Computed values

Within r²SCAN, Sc$_{2}$AuB$_{3}$ (space group P$\bar{3}$m1, trigonal) is found to have a formation energy of -0.78 eV/atom.
PbBi$_{2}$O$_{6}$ (space group P$\bar{3}$1m, trigonal) was studied in r²SCAN, where its calculated band gap equals 0.78 eV. Experimentally, it has a band gap of 1.92 eV (PbSb2O6 type).
Within HSE, Na$_{2}$Ca(O$_{2}$)$_{2}$ (space group I$\bar{4}$2d, tetragonal) is found to have a formation energy of -1.48 eV/atom.
Within rev-vdW-DF2, Ta$_{2}$Te$_{3}$ (space group C2/m, monoclinic) is found to have a volume of 26.2 Å³/atom. Experiment gives Ta2Te3 (C2/m) a volume of 25.83 Å³/atom (diffraction).
Within r²SCAN, the (111) surface of HfTa3Si2 (space group Cmmm) is found to have a surface energy of 2.57 J/m2.
Interstitial H in Fe$_{8}$Al$_{2}$Si (space group C2/m, monoclinic) was studied in r²SCAN, where its binding energy of one added H atom equals -0.29 eV, its volume that one added H atom takes up equals 2.1 Å³, its change of the cell's net moment with one H atom added equals -0.26 μB and its net moment lost on adding one H atom equals 0.26 μB.
Within r²SCAN, Yb5(PO4)3(OH) (space group P63) is found to have a volume of 12.2 Å³/atom.
Within r²SCAN, LaScSi$_{2}$B$_{2}$O$_{10}$ (space group Pc, monoclinic) is found to have a magnetic moment of 0.00 μB/atom.
Within a search for hops corrected in HSE06 (with a learned potential, which alone relaxed some or all structures), Mg$_{6}$Ge$_{9}$N$_{16}$ (space group P1, triclinic) (ion: Cu, by: interstitial, directions: 1) is found to have a migration barrier for interstitial Cu along the easiest path, by HSE06 of 4.65 eV.
Within HSE, yttrium pyrogermanate (Y$_{2}$Ge$_{2}$O$_{7}$) (space group P4$_{1}$2$_{1}$2, tetragonal) is found to have a calculated least direct gap of 5.87 eV, a density of 5.02 g/cm³ and an energy above competing phases of -42 meV/atom.
Within DD-r2SCANH with spin-orbit coupling, TiSn$_{5}$O$_{12}$ (space group P2/c, monoclinic) is found to have a calculated band gap of 4.88 eV.
calcium metatantalate (CaTa$_{2}$O$_{6}$) (space group Pnma, orthorhombic) was studied in r²SCAN, where its electronic permittivity equals 4.55, its lowest optical vibration at Γ equals 49 cm⁻¹ and its highest vibration at Γ, with the longitudinal shift equals 906 cm⁻¹.
Within r²SCAN, Ir$_{8}$B$_{8}$I(001) surface (space group C2/m, monoclinic) is found to have a work function of 5.65 eV.
lanthanum copper oxyselenide (LaCuOSe) (space group P4/nmm, tetragonal) was studied in an optimally tuned hybrid (PBE-based, with a spin-orbit correction), where its calculated excess of the least direct gap over the band gap, by the optimally tuned hybrid equals 0.00 eV.
In2TeSe (space group P-6m2) was studied in r2SCAN+rVV10, where its magnetic moment equals 0.00 μB/atom.
ZrRhGe$_{2}$ (space group Pbam, orthorhombic) was studied in r²SCAN, where its formation energy equals -0.75 eV/atom.
Tl$_{2}$GeO$_{3}$ (space group Cc, monoclinic) was studied in r²SCAN, where its bulk modulus equals 20 GPa.
Within r²SCAN, Y$_{5}$Pd$_{13}$ (space group Pm, monoclinic) is found to have a formation energy of -0.81 eV/atom.
Within r²SCAN, La$_{6}$Ga$_{2}$Ge (space group P$\bar{6}$2m, hexagonal) is found to have a shear modulus of 16 GPa and a Young's modulus of 42 GPa.
Within r²SCAN, GeSi$_{2}$O$_{6}$ (space group Pnma, orthorhombic) is found to have a magnetic moment of 0.00 μB/atom.
Within r²SCAN, Ta$_{7}$C$_{6}$Bi$_{2}$ (space group P$\bar{3}$m1, trigonal) is found to have a formation energy of -0.52 eV/atom.
B$_{2}$CS (space group Pmc2$_{1}$, orthorhombic) was studied in r²SCAN, where its volume equals 8.8 Å³/atom.
Sr4Bi2O9 (space group P21/c) was studied in HSE, where its calculated band gap equals 2.15 eV.
Within GGA-PBEsol, ordered NiGe$_{0.5}$Si$_{0.5}$ (space group P2$_{1}$/m, monoclinic) is found to have a shear modulus of 77 GPa and a Young's modulus of 200 GPa.